| Formula | Space group | System | Method | Remark | Result | observed |
|---|---|---|---|---|---|---|
| rutile tin dioxide | P42/mnm | biaxially strained by +2.4% in the (110) plane | r2SCAN | - | volume 12.6 Å³ per atom | unstrained SnO2 (P42/mnm): volume 11.97 Å³/atom (diffraction) |
| ordered In0.8Al0.2N | Imm2 | +2.4% [010] uniaxial strain | B1WC | - | calculated Eg 0.95 eV | - |
| Cu4ZnZr | F-43m | - | PBEsol | - | Poisson's ratio (Voigt–Reuss–Hill average) 0.310; isotropic aggregate VP 5.309 km/s; polycrystalline shear wave velocity 2.788 km/s; θD from elastic constants 391.4 K | - |
| Rh5W | P-62m | - | r2SCAN+SOC | - | volume 14.0 Å³ per atom | - |
| TiHf2N2 | R-3m | - | r2SCAN+rVV10 | - | near-Fermi-level density of states (DOS, window half-width ≈ 0.2 eV) 0.396 states/eV per atom | - |
| Mo3Ta2Nb | Amm2 | - | PBEsol | - | volume 16.3 Å³ per atom | - |
| In2Si | I4/mcm | - | SevenNet-l3i5 (machine-learned potential) | doubtful: it relaxed to a cell whose proportions differ from the given one's by over 8% | volume 23.9 Å³ per atom | - |
| ScIn2GaN4 | C2/m | +3% biaxial strain in the (010) plane | PBEsol | - | volume 12.0 Å³ per atom | - |